Calculated properties

When BaLu₃ (P4/mmm) is calculated with GGA-PBEsol, the density of states N(E) averaged over approximately E_F ± 0.2 eV is 1.556 states/eV per atom, the average band velocity magnitude at E_F is 2.679 10⁵ m/s, the G_Hill is 18.14 GPa, the E_VRH is 45.36 GPa, the c11 is 67.59 GPa and the c12 is 1.11 GPa.
When Cs2NaCdF6 (Fm-3m) (+2.4% biaxial strain in the (001) plane) is calculated with rSCAN, the density of states N(E) averaged over approximately E_F ± 0.2 eV is 0.877 states/eV per atom.
When Sc4ZrO4 (I4/m) (on the lattice of Sc4ZrN4) is calculated with OFR2, the density of states N(E) averaged over approximately E_F ± 0.2 eV is 0.520 states/eV per atom.
We ran GGA-PBEsol on GeHf₂N (P6₃/mmc) and found that its density of states N(E) averaged over approximately E_F ± 0.2 eV is 0.350 states/eV per atom, its G_Hill is 95.28 GPa, its E_VRH is 243.4 GPa, its c11 is 274.1 GPa, its c12 is 108.0 GPa and its c13 is 147.4 GPa.
We ran GGA-PBEsol on VRuPtAu (Pmmm) (+3% biaxial strain in the (100) plane) and found that its density of states N(E) averaged over approximately E_F ± 0.2 eV is 0.981 states/eV per atom, its average band velocity magnitude at E_F is 2.702 10⁵ m/s, its spin polarization near the Fermi level is 47.34 %, its max. atomic spin moment m_s is 0.819 Bohr magnetons, its energy relative to the unstrained structure is 24.30 meV per atom and its average in-plane normal stress (+ tensile, − compressive) is 8.431 GPa.
We ran optB86b-vdW on Sc2NbZn (P4/mmm) and found that its density of states N(E) averaged over approximately E_F ± 0.2 eV is 0.964 states/eV per atom and its average band velocity magnitude at E_F is 2.745 10⁵ m/s.
We ran r2SCAN+D3(BJ)-ATM on NV₂Zn (R-3m) and found that its density of states N(E) averaged over approximately E_F ± 0.2 eV is 0.580 states/eV per atom and its average band velocity magnitude at E_F is 3.280 10⁵ m/s.
We ran GGA-PBEsol on AgGaZn₂ (R3m) (sheared by +1.12% between the [1-100] and [11-20] axes) and found that its density of states N(E) averaged over approximately E_F ± 0.2 eV is 0.275 states/eV per atom, its average band velocity magnitude at E_F is 9.953 10⁵ m/s, its energy relative to the unstrained structure is 0.118 meV per atom and its shear component of the stress tensor is 0.171 GPa.
When Cu3Au-type MnNi₃ (-1% [001] uniaxial strain) is calculated with TM, the density of states N(E) averaged over approximately E_F ± 0.2 eV is 0.757 states/eV per atom, the average band velocity magnitude at E_F is 3.254 10⁵ m/s, the spin polarization near the Fermi level is 9.82 %, the max. atomic spin moment m_s is 3.296 Bohr magnetons, the energy relative to the unstrained structure is 0.571 meV per atom and the uniaxial stress (tension positive) is -1.393 GPa. In the lab, unstrained MnNi3 (Pm-3m) shows an ordered moment of 3.18 μB (powder, for Mn, ordered, W = 0.905, neutron diffraction).
We ran rev-vdW-DF2 on TaV3C2N2 (P3m1) and found that its density of states N(E) averaged over approximately E_F ± 0.2 eV is 0.748 states/eV per atom.
We ran HSE on Cl₅CuFr₂ (P4/mmm) and found that its density of states N(E) averaged over approximately E_F ± 0.2 eV is 0.312 states/eV per atom, its spin polarization near the Fermi level is 65.27 % and its max. atomic spin moment m_s is 0.556 Bohr magnetons.
When InPd₂Sr (P6₃/mmc) (+0.5% [11-20] uniaxial strain) is calculated with r²SCAN, the density of states N(E) averaged over approximately E_F ± 0.2 eV is 0.460 states/eV per atom, the energy relative to the unstrained structure is 0.083 meV per atom and the uniaxial stress (tension positive) is 0.343 GPa.
When Sr₂Zn (I4/mcm) is calculated with LDA, the density of states N(E) averaged over approximately E_F ± 0.2 eV is 1.045 states/eV per atom.
When B₂CrMn (Amm2) (using the WCrB₂ cell parameters) is calculated with GGA-PBEsol, the density of states N(E) averaged over approximately E_F ± 0.2 eV is 0.703 states/eV per atom, the average band velocity magnitude at E_F is 2.415 10⁵ m/s, the spin polarization near the Fermi level is 21.43 % and the max. atomic spin moment m_s is 2.115 Bohr magnetons.
When AuZnZr₂ (I4/mmm) is calculated with HSE12, the density of states N(E) averaged over approximately E_F ± 0.2 eV is 0.807 states/eV per atom and the average band velocity magnitude at E_F is 5.185 10⁵ m/s.
We ran WC on AgAl₄Pt₂Rh (P4mm) and found that its density of states N(E) averaged over approximately E_F ± 0.2 eV is 0.349 states/eV per atom.
When SSc₂Te (P6₃/mmc) ((0001) in-plane biaxial strain of -3.6%) is calculated with OFR2, the density of states N(E) averaged over approximately E_F ± 0.2 eV is 0.291 states/eV per atom, the energy relative to the unstrained structure is 25.50 meV per atom and the average in-plane normal stress (+ tensile, − compressive) is -5.625 GPa.
When CHf₂N₃Zr₂ (Pmm2) is calculated with rVV10, the density of states N(E) averaged over approximately E_F ± 0.2 eV is 0.308 states/eV per atom.
When TiGaSi (Cmcm) is calculated with HISS, the density of states N(E) averaged over approximately E_F ± 0.2 eV is 0.303 states/eV per atom.
When MoNi₂Ti₃ (P4/mmm) is calculated with r²SCAN, the density of states N(E) averaged over approximately E_F ± 0.2 eV is 1.074 states/eV per atom, the direction-averaged Drude plasma frequency is 4.394 eV, the Drude plasma frequency for light polarized in the basal plane is 4.653 eV, the Drude plasma energy ħω_p along the c axis is 3.825 eV, the direction-averaged ρλ is 8.648 10⁻¹⁶ Ω m² and the bulk resistivity × MFP, basal plane is 7.347 10⁻¹⁶ Ω m².
When Mg₂Ni₃Sc (P4/mmm) is calculated with HSE, the density of states N(E) averaged over approximately E_F ± 0.2 eV is 0.300 states/eV per atom.
We ran TM on Al₂MoPt (P4/mmm) (using the MoCuAl₂ cell parameters) and found that its density of states N(E) averaged over approximately E_F ± 0.2 eV is 0.711 states/eV per atom and its average band velocity magnitude at E_F is 2.970 10⁵ m/s.
When NbNi₅ (F-43m) is calculated with r2SCAN+rVV10, the density of states N(E) averaged over approximately E_F ± 0.2 eV is 0.724 states/eV per atom.
We ran r²SCAN on Hf₃Si₄V (Pmmm) (using the Ti₃VSi₄ cell parameters) and found that its density of states N(E) averaged over approximately E_F ± 0.2 eV is 0.440 states/eV per atom.
We ran HSE on TaN (P-62m) (-0.8% biaxial strain in the (0001) plane) and found that its density of states N(E) averaged over approximately E_F ± 0.2 eV is 0.065 states/eV per atom, its energy relative to the unstrained structure is 3.407 meV per atom and its average in-plane normal stress (+ tensile, − compressive) is -6.109 GPa.
When Al₂Se₃TeTl₂ (P3m1) is calculated with LDA+SOC, the density of states N(E) averaged over approximately E_F ± 0.2 eV is 0.132 states/eV per atom.
When As₂In₃N (P3m1) (-1.5% [0001] uniaxial strain) is calculated with r²SCAN, the density of states N(E) averaged over approximately E_F ± 0.2 eV is 0.097 states/eV per atom, the energy relative to the unstrained structure is 1.814 meV per atom and the uniaxial stress (tension positive) is -1.662 GPa.
We ran r2SCAN+rVV10 on tetragonal AsCu₃S₄ and found that its density of states N(E) averaged over approximately E_F ± 0.2 eV is 0.073 states/eV per atom.
When InGaB2P4 (Amm2) is calculated with WC, the density of states N(E) averaged over approximately E_F ± 0.2 eV is 0.018 states/eV per atom.
When Rh₃Sb (Pm-3m) ((001) in-plane biaxial strain of +1.2%) is calculated with WC+SOC, the density of states N(E) averaged over approximately E_F ± 0.2 eV is 0.621 states/eV per atom and the average band velocity magnitude at E_F is 3.079 10⁵ m/s.
When Lu₂MgOY (P4/mmm) is calculated with GGA-PBEsol, the density of states N(E) averaged over approximately E_F ± 0.2 eV is 0.569 states/eV per atom, the G_Hill is 53.85 GPa, the E_VRH is 131.6 GPa, the c11 is 138.8 GPa, the c12 is 56.48 GPa and the c13 is 42.47 GPa.
When L21 AlCo₂V is calculated with LDA (VWN), the density of states N(E) averaged over approximately E_F ± 0.2 eV is 0.781 states/eV per atom, the average band velocity magnitude at E_F is 1.997 10⁵ m/s, the spin polarization near the Fermi level is 41.40 % and the max. atomic spin moment m_s is 0.799 Bohr magnetons. Experiment gives it an ordered moment of 0.92 μB (for Co).